PBE+D3(BJ) run on ordered ZrBr2.5Cl1.5 (P1, No. 1) finished: formation energy = -1.74 eV/atom
DFT (r2SCAN) run on Ba3SrMg2P3Cl3 (Cm, No. 8) (remark: doubtful: it includes the strain energy of another functional's geometry) finished: formation energy = -1.57 eV/atom
r2SCAN+rVV10 run on ordered LiAl0.5Ga0.5O2 (Pc, No. 7) (remark: doubtful: it includes the strain energy of another functional's geometry) finished: formation energy = -2.65 eV/atom
PET-MAD-S 1.6 (machine-learned potential) run on W6Mo (C2/m, No. 12) finished: formation energy = 0.00 eV/atom
SCAN run on MgVF5 (C2/c, No. 15) (remark: doubtful: it includes the strain energy of another functional's geometry) finished: formation energy = -3.47 eV/atom
DFT (r2SCAN) run on ilmenite NiTiO3 (R-3, No. 148) finished: formation energy = -2.48 eV/atom; vs expt.: formation enthalpy = -1202 kJ/mol (298 K, Kubaschewski's thermochemical tables)
DFT-PBE run on ordered In0.5Ga0.25Al0.25As (Cm, No. 8) (remark: doubtful: it includes the strain energy of another functional's geometry) finished: formation energy = -0.32 eV/atom
DFT-PBEsol run on LaAc3 (Pm-3m, No. 221) finished: formation energy = 0.01 eV/atom
PET-OMat-S+D3(BJ) (machine-learned potential) run on Zn2NCl (R3m, No. 160) finished: formation energy = -0.40 eV/atom
MACE-MPA-0 (machine-learned potential) run on half-Heusler YAuPb finished: formation energy = -0.68 eV/atom
DFT-PBEsol run on rutile (TiO2) finished: formation energy = -3.14 eV/atom; vs expt.: formation enthalpy = -218 kcal/mol, or -3.151 eV/atom (rutile, 298 K)
DFT-PBEsol run on Sc2O3 (R-3c, No. 167) finished: formation energy = -3.63 eV/atom; vs expt.: Sc2O3 (C-type, Ia-3): formation enthalpy = -1906 kJ/mol, or -3.951 eV/atom